* ZrSnSe₄ (space group C2/m): PBE+D3(BJ) softest optical mode frequency at q = 0 (negative if unstable) 30.40 cm-1
* Y₂Al₃As₂ (space group C2/m): PET-MAD-S 1.6 (machine-learned potential) softest optical mode frequency at q = 0 (negative if unstable) 85.65 cm-1
* Fe2CoNi (space group Pmma): MEAM (force field) (remark: doubtful: it relaxed to a cell whose proportions differ from the given one's by over 8%) softest optical mode frequency at q = 0 (negative if unstable) 132.1 cm-1
* CdHg₄S₅ (space group I4̄m2): DFT (PBE) softest optical mode frequency at q = 0 (negative if unstable) 23.66 cm-1
* LaMnAs (space group P4/nmm): SevenNet-0 (machine-learned potential) softest optical mode frequency at q = 0 (negative if unstable) 48.77 cm-1
* double perovskite LiLa₂TaO₆: DFT (PBEsol) softest optical mode frequency at q = 0 (negative if unstable) 63.72 cm-1, average electronic part of the relative permittivity 4.818
* TaPbPCl (space group P3m1): PBE+D3(BJ) softest optical mode frequency at q = 0 (negative if unstable) 28.41 cm-1
* CsKSnCl₆ (space group F4̄3m): MACE-MPA-0 (machine-learned potential) softest optical mode frequency at q = 0 (negative if unstable) -27.82 cm-1
* Zr₂Ti₂VN₅ (space group Immm): PET-OMat-S (machine-learned potential) (remark: not the ground state) softest optical mode frequency at q = 0 (negative if unstable) 93.70 cm-1
* RuCoNi (space group P3m1): MACE-MPA-0 (machine-learned potential) softest optical mode frequency at q = 0 (negative if unstable) 105.2 cm-1
* PtNiCu2 (space group Cm): PET-OMat-S (machine-learned potential) softest optical mode frequency at q = 0 (negative if unstable) 102.9 cm-1
* CdMn₃Te₄ (space group P3̄m1): PET-OMat-S (machine-learned potential) (remark: not the ground state) softest optical mode frequency at q = 0 (negative if unstable) 40.49 cm-1
* MoGeSi (space group I4mm): DFT (PBE) softest optical mode frequency at q = 0 (negative if unstable) 192.5 cm-1
* WMoN2 (space group P3m1): SevenNet-l3i5 (machine-learned potential) softest optical mode frequency at q = 0 (negative if unstable) 60.73 cm-1
* LiInS₂ (space group R3m): DFT (PBEsol) softest optical mode frequency at q = 0 (negative if unstable) 90.68 cm-1
* CuFeOSe (space group P3m1): PET-OMat-S (machine-learned potential) (remark: not the ground state) softest optical mode frequency at q = 0 (negative if unstable) 46.92 cm-1
* NbSiC₂ (space group P6₃mc): MACE-MPA-0 (machine-learned potential) softest optical mode frequency at q = 0 (negative if unstable) 70.97 cm-1
* MgRuN2 (space group R3m): SevenNet-l3i5 (machine-learned potential) softest optical mode frequency at q = 0 (negative if unstable) 115.5 cm-1
* CoAuInBi (space group Pmn2₁): PET-OMat-S (machine-learned potential) (remark: doubtful: it relaxed to a cell whose proportions differ from the given one's by over 8%) softest optical mode frequency at q = 0 (negative if unstable) 41.32 cm-1
* Mg2Pt3O8 (space group R-3m): SevenNet-l3i5 (machine-learned potential) softest optical mode frequency at q = 0 (negative if unstable) 117.2 cm-1
* BiSb₃Se₂Te₄ (space group Cm): PET-OMAD-S (machine-learned potential) softest optical mode frequency at q = 0 (negative if unstable) 37.25 cm-1
* In₅P₃As₂ (space group R3m): DFT (PBEsol) softest optical mode frequency at q = 0 (negative if unstable) 32.23 cm-1
* MgSiO₃ (space group C2/m): DFT (PBEsol) softest optical mode frequency at q = 0 (negative if unstable) 164.4 cm-1, average electronic part of the relative permittivity 3.195, long-wavelength refractive index n∞ averaged over polarisation directions 1.788 [measured: MgSiO3 (Pbca): electronic permittivity = 2.76 (along a, 60 K, polarised infrared reflectance); MgSiO3 (enstatite): refractive index = 1.66 (at 589 nm, single listed value)]
* Mo3Ag2 (space group C2/m): PET-OMAD-S (machine-learned potential) softest optical mode frequency at q = 0 (negative if unstable) 61.22 cm-1